Calculated properties

* scheelite-type BaMoO4 [I41/a]: DFT-PBEsol calculated direct band gap 4.019 eV [expt.: band gap 4.43 eV (Urbach fit of absorption edge)]
* alpha-PbO2-type SnO$_2$ [Pbcn]: HSE06@PBE calculated direct band gap 3.035 eV [expt.: SnO2 (Pbcn): band gap 3.74 eV (film, optical transmission)]
* ScIn$_3$Ga$_2$As$_6$ [Cm]: DFT (LDA) (remark: doubtful: the gap is so narrow that the bands may be crossed or inverted) calculated direct band gap 0.075 eV
* SnO, nanosheet, uniaxially strained in-plane by +1%, normal to a shortest lattice vector: DFT-PBEsol calculated direct band gap 2.750 eV
* wurtzite CdTe: DFT-HSE06 calculated direct band gap 1.635 eV [expt.: CdTe (P63mc): band gap 1.47 eV (film, UV-Vis absorption)]
* Cd$_2$SSe [P$\bar{4}$m2], +1.5% (110) biaxial strain: HSE06@PBE calculated direct band gap 1.418 eV
* CsF [P6$_3$/mmc]: DFT-PBEsol calculated direct band gap 4.712 eV
* CuGaBr$_4$, nanosheet, strained +4% along both in-plane axes: DFT-HSE06 calculated direct band gap 1.861 eV
* rock-salt CaSe [Fm-3m], +1.5% uniaxial strain along [110], other dimensions held: GW (G0W0@PBE) calculated direct band gap 4.281 eV [expt.: unstrained CaSe (Fm-3m): smallest direct gap 4.9 eV (at an unstated temperature)]
* BiMnS$_3$ [C2/m], +2.25% (010) biaxial strain: rev-vdW-DF2 calculated direct band gap 0.722 eV
* InAlAsSb [Pmm2], +3.6% uniaxial strain along [001]: SCAN calculated direct band gap 0.251 eV
* Ge$_3$Si$_3$N$_8$ [R3]: HSE06@PBE calculated direct band gap 4.691 eV
* HfTiO$_4$ [P2$_1$/m]: DFT (LDA) calculated direct band gap 2.842 eV
* PbCdSe2 [R-3m]: DFT-HSE06 calculated direct band gap 1.307 eV
* SrCaTi2O6 [I4mm]: DFT (LDA) calculated direct band gap 1.963 eV
* 4H-ZnS, -1.6% (0001) biaxial strain: HSE06@PBE calculated direct band gap 3.458 eV [expt.: unstrained ZnS (4H, P63mc): band gap 3.85 eV]
* Sr$_2$ZrTiO$_6$ [I4/m], +3% biaxial strain in (110), no Poisson relaxation: DFT-PBE calculated direct band gap 2.500 eV
* CdBeSSe [P3m1]: DFT-PBEsol calculated direct band gap 1.036 eV
* KLiPdBr$_4$ [Pmmm]: PBE0@PBE calculated direct band gap 3.005 eV
* ZnSiN$_2$ [R$\bar{3}$m]: PBE0@PBE calculated direct band gap 4.847 eV
* SnSSe, sheet, +2% biaxial strain in its plane: HSE06@PBE calculated direct band gap 2.154 eV
* InAlPAs [Pmm2], uniaxially strained by +2% along [100], zero transverse strain: DFT-PBE calculated direct band gap 1.078 eV
* rock-salt KCl: GW (G0W0@PBE) calculated direct band gap 8.178 eV [expt.: band gap 8.4 eV (rocksalt)]
* rutile GeO$_2$ [P4$_2$/mnm], +2.4% (001) biaxial strain: RPBE calculated direct band gap 1.124 eV [expt.: unstrained GeO2 (rutile, P42/mnm): band gap 4.68 eV]